Computed values

HSE06 predicts that MgCdSSe (R3m) (+1.5% uniaxial strain along [0001]) has an a-axis length of 4.163 Å, a c lattice constant of 41.55 Å, a density ρ of 3.958 g cm⁻³, an average distance from each atom to its closest neighbor of 2.537 Å, a minimum first-shell distance around Mg of 2.463 Å and a longest Mg bond length in the first coordination shell of 2.592 Å.

LDA gives Mn4SnC2As (P-6m2) (on the lattice of Mn4GeC2As) a net spin moment of 0.56 μB/atom.

PET-OMat-S (machine-learned potential) predicts that Ti2Nb3Ni5 (P4/mmm) has a bulk modulus B0 of 171 GPa.

MS2 predicts that TiMo3Ge8 (Pm) has a DOS within ~0.4 eV of EF of 0.404 states/eV per atom.

SCAN+rVV10 gives ordered Sn1.5Ge0.5C5 (R3m) a DOS within ~0.4 eV of EF of 0.086 states/eV per atom.

PBEsol gives Ti2MoCu6 (P6/mmm) (at 4.5 GPa) a volume per atom of 12.4 Å³ per atom.

LDA gives CN6O (Pnma) (+2.25% biaxial strain in the (001) plane) (remark: doubtful) a hole effective mass (harmonic mean over directions) of 3.229 m_e.

PBEsol gives valentinite (antimony trioxide) (-0.75% uniaxial strain along [001]) a volume per atom of 16.1 Å³ per atom. As measured, unstrained Sb2O3 (Pccn) has a volume of 16.50 Å³/atom (diffraction).

r2SCAN gives Ge3C2 (I-4m2) a DOS within ~0.2 eV of EF of 0.252 states/eV per atom.

HISS gives N-niobium pentoxide (+1.5% biaxial strain in the (100) plane) a computed lowest direct bandgap of 4.182 eV and a hole effective mass (harmonic mean over directions) of 8.506 m_e. In the lab, unstrained Nb2O5 (orthorhombic T-phase, Pbam) shows a band gap of 3.42 eV (powder, UV-vis spectroscopy).

AM05 predicts that NbMoPtAl5 (Pmm2) has a DOS within ~0.2 eV of EF of 0.434 states/eV per atom.

TPSS predicts that C14H18Ag2Cl4N2 (C2/m) (remark: doubtful) has a CBM effective mass of 1.69 m_e.

PBEsol+DMFT gives Cu2OCl2 (Fddd) a largest persistent d-electron local moment in the paramagnet of 0.822 Bohr magnetons and a max. instantaneous d moment of 0.919 Bohr magnetons.

SOGGA gives VMoCu14 (Imm2) a computed band-gap energy of 0.00 eV.

HSE06 predicts that LiZn2GaS4 (I-42m) (-2.4% biaxial strain in the (100) plane) has a computed band-gap energy of 3.76 eV.

HLE17 gives B5P2BiSb2 (R3m) a computed band-gap energy of 0.35 eV.

LDA predicts that Cd2In3MnS8 (R-3m) (on the lattice of Mg2In3MnS8) has a net spin moment of 0.16 μB/atom.

LDA predicts that CaIn2Sb (P4/mmm) has a DOS within ~0.2 eV of EF of 0.434 states/eV per atom.

LDA predicts that CrRu2Ir6 (C2/m) has a DOS within ~0.2 eV of EF of 0.921 states/eV per atom.

r2SCAN predicts that LiLaSe2 (R-3m) has a lowest zone-centre optic mode frequency (negative when imaginary) of 115.1 1/cm.

WC predicts that YAgCuSn (F-43m) has a DOS within ~0.2 eV of EF of 0.321 states/eV per atom.

M11-L gives Nb6MoRu (I4/mmm) a DOS within ~0.2 eV of EF of 0.670 states/eV per atom.

r2SCAN gives Sc2AlNbO7 (Cm) an a-axis length of 6.397 Å, a unit cell dimension b of 8.875 Å, a c lattice constant of 5.163 Å, a density ρ of 3.708 g cm⁻³ and an average distance from each atom to its closest neighbor of 1.859 Å.

r2SCAN predicts that Ti5WMn4 (P4/mmm) (at 4 GPa) has a volume per atom of 13.3 Å³ per atom.